Calculated properties

potassium lutetium sulfide KLuS2 (R-3m, #166) | DFT (PBEsol) | unit-cell edge length a 3.912 Å | c-axis lattice parameter 21.73 Å | calculated density 4.810 g/cm^3 | average nearest-neighbour interatomic distance 2.797 Å [experiment: a = 3.949 Å (X-ray diffraction)]
AgAlO2 (P63/mmc) | DFT (PBEsol) | unit-cell edge length a 2.882 Å | c-axis lattice parameter 12.18 Å | calculated density 6.324 g/cm^3 | average nearest-neighbour interatomic distance 1.962 Å | minimum first-shell coordination distance d_min of O 1.920 Å | largest O–ligand distance in the first coordination shell 2.088 Å [experiment: a = 2.896, c = 12.219 Å (diffraction)]
nickel silicide NiSi2 (Fm-3m, #225), external pressure of 5 GPa | DFT (PBEsol) | unit-cell edge length a 5.338 Å | calculated density 5.016 g/cm^3 | average nearest-neighbour interatomic distance 2.311 Å | minimum first-shell coordination distance d_min of Si 2.311 Å | largest Si–ligand distance in the first coordination shell 2.311 Å | ΔV/V -2.855 % [experiment: NiSi2 (C1 (CaF2 type), Fm-3m) at ambient pressure: density 4.84 g/cm³; NiSi2 (fluorite, Fm-3m) at ambient pressure: a = 5.395 Å]
fcc Pt, external pressure of 10 GPa | DFT (PBEsol) | unit-cell edge length a 3.875 Å | calculated density 22.26 g/cm^3 | average nearest-neighbour interatomic distance 2.740 Å | minimum first-shell coordination distance d_min of Pt 2.740 Å | largest Pt–ligand distance in the first coordination shell 2.740 Å | ΔV/V -3.127 % [experiment: Pt (cubic, Fm-3m) at ambient pressure: a = 3.924 Å; Pt (native platinum, Fm-3m) at ambient pressure: density 21.45 g/cm³]
rutile SnO2 (P42/mnm), at 4 GPa | DFT (PBEsol) | unit-cell edge length a 4.733 Å | c-axis lattice parameter 3.205 Å | calculated density 6.970 g/cm^3 | average nearest-neighbour interatomic distance 2.048 Å | minimum first-shell coordination distance d_min of O 2.048 Å | largest O–ligand distance in the first coordination shell 2.063 Å [experiment: SnO2 (cassiterite, P42/mnm) at ambient pressure: a = 4.73, c = 3.18 Å; SnO2 (tetragonal, P42/mnm) at ambient pressure: density 6.9 g/cm³]
aurostibite (AuSb2) | DFT (PBEsol) | unit-cell edge length a 6.671 Å | calculated density 9.855 g/cm^3 | average nearest-neighbour interatomic distance 2.765 Å [experiment: a = 6.65 Å (C2 (pyrite type), diffraction), density 9.98 g/cm³ (cubic)]
In2AlAs2Sb (I-4m2, #119) | DFT (r2SCAN) | unit-cell edge length a 4.326 Å | c-axis lattice parameter 18.25 Å | calculated density 5.137 g/cm^3 | average nearest-neighbour interatomic distance 2.605 Å
α-Sc, ε_[0001] = -4.5%, uniaxial | DFT (PBEsol) | unit-cell edge length a 3.308 Å | c-axis lattice parameter 4.853 Å | calculated density 3.246 g/cm^3 | average nearest-neighbour interatomic distance 3.088 Å | minimum first-shell coordination distance d_min of Sc 3.088 Å | largest Sc–ligand distance in the first coordination shell 3.308 Å [experiment: unstrained Sc (close-packed hexagonal, P63/mmc): a = 3.308, c = 5.267 Å; unstrained Sc (hexagonal, P63/mmc): density 2.99 g/cm³ (298 K)]
Hf3CN2 (P-3m1, #164) | DFT (r2SCAN) | unit-cell edge length a 3.233 Å | c-axis lattice parameter 7.894 Å | calculated density 13.37 g/cm^3 | average nearest-neighbour interatomic distance 2.262 Å
vacancy-ordered double perovskite Cs2SnCl6 | DFT (r2SCAN) | unit-cell edge length a 10.46 Å | calculated density 3.469 g/cm^3 | average nearest-neighbour interatomic distance 2.731 Å | average Cl nearest-neighbor distance 2.454 Å [experiment: a = 10.35 Å (K2PtCl6 type)]
yttrium scandium indium nitride YScInN3 (P3m1, #156) | DFT (PBEsol) | unit-cell edge length a 3.322 Å | c-axis lattice parameter 7.950 Å | calculated density 6.353 g/cm^3 | average nearest-neighbour interatomic distance 2.306 Å
B2 MgY (Pm-3m, #221) | DFT (PBEsol) | unit-cell edge length a 3.759 Å | calculated density 3.539 g/cm^3 | average nearest-neighbour interatomic distance 3.255 Å [experiment: a = 3.796 Å (experiment quoted from Pearson's Handbook)]